[LDA] CrB-type NiB: volume per atom = 7.7 Å3/atom; vs measured: volume = 8.02 Å³/atom (diffraction)
[MACE-MPA-0 (machine-learned potential)] SnGe7Si4 (space group P1), +0.8% biaxial strain in the (001) plane: volume per atom = 23.4 Å3/atom